First-principles data

When V2LiO4 (P2_1/m) (-1.5% uniaxial strain along [001]) is calculated with DFT-PBE, the density of states within about 0.4 eV of the Fermi energy is 0.512 states/eV per atom, the electron spin polarization in an energy window around EF is 91.50 % and the max. atomic spin moment ms is 1.121 μ_B. We ran WC on L12 MnPt3 (Pm-3m) and found that its net magnetization is 1.04 Bohr magnetons per atom. In experiments on MnPt3 (Pm-3m), the saturation moment per atom is 1.03 μB (Cu3Au type, 77 K). We ran DFT (LDA) on delafossite LuAgO2 (R-3m) and found that its computed min. direct gap is 2.819 eV. When RuCoGeSi (P2_1) is calculated with DFT-PBE, the density is 8.307 g/cm3, the average nearest-neighbor distance ⟨dNN⟩ is 2.364 Å, the lattice parameter along the a axis is 4.678 Å, the b-axis lattice constant is 4.742 Å, the lattice constant c is 4.700 Å and the conventional unit-cell parameter β is 91.14 °. We ran PBE+D3(BJ) on 2H-tungsten diselenide (at 3 GPa) and found that its lowest Γ-point phonon frequency excluding acoustic modes (imaginary reported as negative) is 34.38 cm⁻¹ and its direction-averaged optical dielectric constant is 13.90. When CaPbHf2O6 (Amm2) is calculated with mBJ, the computed band gap is 4.37 eV. When Al2SrGe2 (P-3m1) is calculated with RPBE, the E_f is -0.41 eV per atom. We ran DFT (LDA) on SnAs2O7 (P21/c) and found that its computed band gap is 2.02 eV. When Ta2Mo (P-3m1) is calculated with DFT-PBE, the elastic constant C33 is 268.6 GPa, the elastic constant C44 is 77.77 GPa, the VRH Poisson's ratio is 0.370, the isotropic aggregate VP is 4.545 km s⁻¹, the polycrystalline shear wave velocity is 2.063 km s⁻¹ and the Debye temperature from elastic constants is 267.4 K. When InCuO (Cmme) is calculated with DFT-r2SCAN, the E_f is -0.56 eV per atom. We ran rev-vdW-DF2 on boron nitride (P-6m2) (+1% biaxial strain in the (0001) plane) and found that its elastic strain energy is 5.696 meV/atom and its average in-plane stress (σxx + σyy)/2 (tensile > 0) is 10.38 GPa. When RuV2TaCN3 (P3m1) is calculated with DFT-PBE, the cell volume per atom is 9.7 Å3/atom. When Zr2CaPbO6 (I-42m) is calculated with WC (remark: doubtful), the electron effective mass m* is 0.50 m₀. When Zn2Cd3S3Se2 (Cm) (+1.5% uniaxial strain along [001]) is calculated with DFT-r2SCAN, the electron effective mass m* is 0.14 m₀. When AlGa2ScO6 (R3) is calculated with DFT (LDA), the electron effective mass m* is 0.40 m₀. When W3MoO12 (P4mm) (-0.75% biaxial strain in the (001) plane) is calculated with DFT-PBEsol, the average in-plane stress (σxx + σyy)/2 (tensile > 0) is -3.355 GPa. When 1T-iron(II) chloride (P-3m1) (-3% biaxial strain in the (0001) plane) is calculated with DFT-r2SCAN, the net magnetization is 1.33 Bohr magnetons per atom. In experiments on unstrained FeCl2 (R-3m), the saturation moment per atom is 1.467 μB (single crystal, in a saturating field, 4.2 K, saturation magnetisation above the metamagnetic transition). We ran DFT-PBE on In2Ag (I4/mmm) (at 1.5 GPa) and found that its lattice parameter along the a axis is 3.253 Å, its lattice constant c is 12.76 Å, its density is 8.305 g/cm3, its average nearest-neighbor distance ⟨dNN⟩ is 3.032 Å, its distance from indium to the closest atom in its first coordination shell is 3.032 Å and its largest In–ligand distance in the first coordination shell is 3.344 Å. When gallium antimonide (I-4m2) is calculated with DFT-PBE, the E_f is 0.02 eV per atom. Measurements on GaSb (zincblende, F-43m) find a formation enthalpy of -43.9 kJ/mol (300 K). When TiY2O5 (Cmcm) is calculated with DFT-PBE, the E_f is -3.39 eV per atom. We ran PET-OMat-S (machine-learned potential) on Ga2Ca (P6/mmm) and found that its cell volume per atom is 22.3 Å3/atom. We ran DFT (LDA) on Bi2In2ScAs (P-6m2) and found that its computed band gap is 0.00 eV. We ran HSE06@PBE on germanium(IV) nitride (P6_3/m) (at 20 GPa) and found that its computed band gap is 4.62 eV. When AuLaCaSi3 (Amm2) is calculated with DFT (LDA), the E_f is -0.72 eV per atom.